{"formula": "L12 Pt3In", "sg": "Pm-3m", "case": "Cd substituting for In, 1 in 8", "xc": "PW91", "electronic density of states near the Fermi level (within about 0.4 eV) [states/eV per atom]": 0.683}
{"formula": "NiFe", "case": "film with its surfaces parallel to the (101) planes, about 10 Å thick, with manganese in place of the outermost iron", "xc": "DFT-PBE", "electronic density of states near the Fermi level (within about 0.2 eV) [states/eV per atom]": 0.751, "electron spin polarization in an energy window around E_F [%]": -42.18, "maximum local spin moment [μ_B]": 3.475}
{"formula": "Sc₅InN₆", "sg": "Cmmm", "xc": "DFT-PBEsol", "cell length a [Å]": 4.506, "b-axis lattice constant [Å]": 13.53, "c-axis length [Å]": 4.505}
{"formula": "SnCuO2", "sg": "P4mm", "xc": "DFT (LDA)", "remark": "doubtful", "electronic density of states near the Fermi level (within about 0.4 eV) [states/eV per atom]": 0.436}
{"formula": "Pb₃Sn₂Se₅", "sg": "C2/m", "xc": "DFT (LDA)", "theoretical bandgap energy [eV]": 0.29}
{"formula": "ordered Ga₀.₂Al₀.₈As", "sg": "Imm2", "case": "neutral vacancy on the arsenic sublattice (VAs) (next to 4 Al), 30-atom simulation cell", "xc": "DFT-PBEsol", "remark": "doubtful: the moment doesn't fit the electron count, so bands are partly filled on this k-mesh", "theoretical energy gap between occupied and unoccupied states [eV]": 0.000}
{"formula": "orthorhombic tin monosulfide", "sg": "Pnma", "case": "two-dimensional crystal, layer number N = 1", "xc": "rVV10", "E_vac − E_CBM [eV]": 3.24, "experimental value": "SnS (Pnma): electron affinity 3.65 eV (single crystal, 300 K, XPS and IPES)"}
{"formula": "GeBi2Te4", "sg": "R-3m", "case": "sheet, 2 layers", "xc": "rev-vdW-DF2", "ionization energy [eV]": 5.03}
{"formula": "Hf4TiSnSi2O16", "sg": "P-4m2", "xc": "MACE-MPA-0 (machine-learned potential)", "polycrystalline transverse sound velocity [km s⁻¹]": 3.055, "Debye temperature from elastic constants [K]": 447.2}
{"formula": "Si₂CGe(11-20) slab", "sg": "R3m", "case": "10.0 Å thick film", "xc": "PBE+D3(BJ)", "remark": "doubtful", "electronic density of states near the Fermi level (within about 0.2 eV) [states/eV per atom]": 0.320}
{"formula": "YScN₂", "case": "film with its surfaces parallel to the (110) planes, approximately 10 Å thick, {100} in cubic notation, with gallium replacing the outermost yttrium", "xc": "DFT-HSE06", "theoretical lowest direct band-gap energy E_dir [eV]": 0.933}
{"formula": "GeSb2Te4", "case": "neutral Sb-on-Ge antisite in a sheet, 28-atom cell", "xc": "DFT-PBE", "remark": "doubtful", "vacuum work function [eV]": 4.01}
{"formula": "tungsten mononitride", "sg": "P6₃mc", "case": "carbon incorporated on the nitrogen sublattice (CN), substitution level 1/18", "xc": "DFT-PBEsol", "energy of substitution [eV]": 1.65}
{"formula": "CaCdI₄", "sg": "P2/m", "case": "two-dimensional crystal, layer number N = 1", "xc": "PBE+D3(BJ)", "harmonic average of the effective mass of holes over crystal directions [m_e]": 0.785}
{"formula": "NbSn₂S₆", "sg": "P-3m1", "case": "chlorine incorporated on the sulfur sublattice (ClS) (site 1 of 3), substitution level 1/24", "xc": "MACE-MPA-0 (machine-learned potential)", "remark": "doubtful: it includes the strain energy of another functional's geometry", "energy of substitution [eV]": -0.24}
{"formula": "Se₂S", "sg": "C2", "xc": "PBE+D3(BJ)", "ρ [g cm⁻³]": 4.403, "mean distance to the closest neighbouring atom [Å]": 2.268, "average bond length from Se to its 2 closest atoms [Å]": 2.351, "average bond length from S to its 2 closest atoms [Å]": 2.268}
{"formula": "tetragonal WSi2", "sg": "I4/mmm", "case": "(110) surface, 4.6 Å film", "xc": "MACE-MPA-0 (machine-learned potential)", "γ_surf [J m⁻²]": 1.90}
{"formula": "MoSi2-type Ti₂Zn(001) slab", "sg": "I4/mmm", "case": "5.4 Å thick film", "xc": "DFT (LDA)", "electronic density of states near the Fermi level (within about 0.2 eV) [states/eV per atom]": 2.564}
{"formula": "ZrNiGe₂(100) slab", "sg": "Pmn2₁", "case": "7.9 Å thick film", "xc": "DFT-PBEsol", "remark": "doubtful: it includes the strain energy of another functional's geometry", "γ_surf [J m⁻²]": 1.47}
{"formula": "RbNaH2O2", "sg": "Pm", "case": "N substituting for O (6-fold site), 1 in 12", "xc": "DFT-PBEsol", "cell length a [Å]": 4.221, "b-axis lattice constant [Å]": 4.042, "c-axis length [Å]": 5.867, "average nearest-neighbor distance at the doped site [Å]": 1.048, "relative variation of the volume per atom [%]": 0.264}
{"formula": "ordered Ga₀.₂₅In₀.₇₅As(11-20) slab", "sg": "R3m", "case": "10.8 Å thick film", "xc": "DFT-PBE", "ionization energy [eV]": 4.87}
{"formula": "TiTaSi₄", "sg": "Amm2", "xc": "r²SCAN+SOC", "electronic density of states near the Fermi level (within about 0.2 eV) [states/eV per atom]": 0.405}
{"formula": "Ga₂Al₂AsSb₃", "sg": "R3m", "case": "tin incorporated on the antimony sublattice (SnSb) (site 3 of 3), with 8.33% tin", "xc": "RPBE", "theoretical energy gap between occupied and unoccupied states [eV]": 0.000}
{"formula": "TaSe2", "sg": "P63/mmc", "xc": "PBE+D3(BJ)", "volume [Å^3/atom]": 21.5, "experimental value": "volume 21.58 Å³/atom (diffraction)"}